First-principles data

crystal, symmetry, system, method, V/N [Å^3/atom], experiment
B2 YIr, Pm-3m, -, PBEsol, 19, volume = 19.65 Å³/atom (diffraction)
HfRu2Si, Fm-3m, -, MS-B86bl, 14, -
ordered In0.2Ga0.4Al0.4P, #119, -, GFN1-xTB (tight binding), 23, -
ordered Ta0.5Nb0.5Ni, #123, -, MS0, 14, -
AgCu, #194, -, SCAN, 16, -
GeS2, I-42d, -, PBEsol, 23, volume = 22.88 Å³/atom (diffraction)
In2Te3, #109, -, r2SCAN, 42, In2Te3 (F-43m): volume = 35.18 Å³/atom (diffraction)
BeMg2O3, #44, -, mBEEF, 10, -
ScSbSe, #129, [001] axis strained uniaxially by +3%, r2SCAN+SOC, 25, -
ordered InAs0.75Sb0.25, #160, -, MACE-MPA-0 (machine-learned potential), 31, -
Ti6Si2C, #123, -, PET-MAD-S 1.6 (machine-learned potential), 15, -
ordered Hf0.75Zr0.25N, #25, -, PBEsol, 12, -
LuNiZn4, #187, -, PBEsol, 15, -
CH2N4, P1, -, rVV10, 10, -
LiMoOsAl, #216, +2.4% isotropic strain within the (001) plane, PET-OMat-S (machine-learned potential), 14, -
TiAu5, #65, pressure: 20 GPa, CHGNet 0.3.0 (machine-learned potential), 16, -